With MACE-MPA-0 (machine-learned potential), we obtain for C15 ScAl2 (Fd-3m) a volume of 18.3 Å³ per atom.

With DFT (PBEsol), we obtain for CuSiF6 (copper(II) hexafluorosilicate) (P-31c) a volume of 10.6 Å³ per atom.

With DFT (r2SCAN), we obtain for Mn1 Pd4 (P-1) (+1% uniaxial strain along [010]) a volume of 15.0 Å³ per atom.

With rVV10, we obtain for C20H16Br2 (P-1) a volume of 10.2 Å³ per atom. As measured, C20H16Br2 (P-1) has a volume of 10.60 Å³/atom (133 K, diffraction).

With DFT (PBEsol), we obtain for Mo1 P2 Sb2 W1 (Cm) (-2.4% biaxial strain in the (001) plane) a volume of 17.1 Å³ per atom.

Calculations on Ga1 La2 O6 Sc1 (C2/m) with DFT (PBEsol) yield a volume of 12.3 Å³ per atom.

With DFT (r2SCAN), we obtain for Br4 Ca1 K2 (I4/mmm) a volume of 37.7 Å³ per atom.

With vdW-DF-cx, we obtain for SnCl2 (stannous chloride) (P-3m1) a volume of 28.6 Å³ per atom. In the lab, SnCl2 (Pnma) shows a volume of 26.49 Å³/atom (diffraction).

With DFT (r2SCAN), we obtain for In3GaAs4 (Amm2) a volume of 28.5 Å³ per atom.

With DFT (PBEsol), we obtain for Ni6InSn2 (C2/m) a volume of 13.7 Å³ per atom.

With MEAM (force field), we obtain for Co2 Fe1 Mn3 (P4/mmm) a volume of 11.6 Å³ per atom.

Calculations on Au1 Br6 Cu1 (P-3) with PET-OMAD-S (machine-learned potential) yield a volume of 26.1 Å³ per atom.

Calculations on Ca3 Mg1 O1 (Pm-3m) with r²SCAN+rVV10 yield a volume of 24.2 Å³ per atom.

With MACE-MPA-0 (machine-learned potential), we obtain for Al5 As5 B2 P2 (R3m) (+1% biaxial strain in the (0001) plane) a volume of 20.2 Å³ per atom.

With DFT (PBEsol), we obtain for CaCo3CuB (P6/mmm) a volume of 12.2 Å³ per atom.

With PET-MAD-S 1.6 (machine-learned potential), we obtain for Bi1 Sc5 Te4 (Immm) a volume of 25.8 Å³ per atom.

Calculations on Cd3 Hg1 Te4 (R3m) with Stillinger-Weber (force field) yield a volume of 33.9 Å³ per atom.

Calculations on Hf4 O4 S3 Te1 (I4mm) with rev-vdW-DF2 yield a volume of 16.5 Å³ per atom.

Calculations on Cu4 In4 Mg3 Pb3 (C2/m) (C2/m order with 75% unlike pairs) with PET-OMAD-S (machine-learned potential) yield a volume of 20.7 Å³ per atom.

With CHGNet 0.3.0 (machine-learned potential), we obtain for fergusonite YNbO4 (C2/c) (-2.25% biaxial strain in the (010) plane) a volume of 12.5 Å³ per atom. Experiment gives unstrained YNbO4 (C2/c) a volume of 12.36 Å³/atom (diffraction).

With DFT (PBEsol), we obtain for AmS2 (P21/m) (remark: not the ground state) a volume of 19.2 Å³ per atom.

Calculations on Ga3AsBi2 (P4/mmm) with hybrid DFT (HSE06) yield a volume of 23.3 Å³ per atom.

With rVV10, we obtain for HfSnS4 (P-3m1) a volume of 23.2 Å³ per atom.

With DFT-LDA, we obtain for Ga2 N1 Sb1 (P3m1) (at 5 GPa) a volume of 17.0 Å³ per atom.

Calculations on SrMnP (P4/nmm) (at 3 GPa) with DFT (r2SCAN) (remark: doubtful) yield a volume of 21.1 Å³ per atom.

Calculations on BaZrO3 (barium zirconate) (R-3) with hybrid DFT (HSE06) yield a volume of 16.3 Å³ per atom. In the lab, BaZrO3 (Pm-3m) shows a volume of 14.73 Å³/atom (diffraction).

Calculations on In1 Mn1 Pd2 (Fm-3m) (+2% biaxial strain in the (001) plane) with SevenNet-l3i5 (machine-learned potential) yield a volume of 16.5 Å³ per atom.

Calculations on Ga4Sb3As7 (R3) with DFT (PBEsol) yield a volume of 25.6 Å³ per atom.

Calculations on O49 Zr27 (P3m1) (+0.8% biaxial strain in the (11-20) plane) with DFT (PBEsol) yield a volume of 11.5 Å³ per atom.

With r²SCAN+D3(BJ), we obtain for Mo1 S8 Ti1 V2 (Pmm2) a volume of 17.8 Å³ per atom.

Calculations on Nb2 Re2 S7 Te1 (Pm) (+1.5% uniaxial strain along [010]) with HSE06+D3 yield a volume of 19.2 Å³ per atom.

With DFT (r2SCAN), we obtain for Nb4Ga2GeC (P-3m1) a volume of 15.8 Å³ per atom.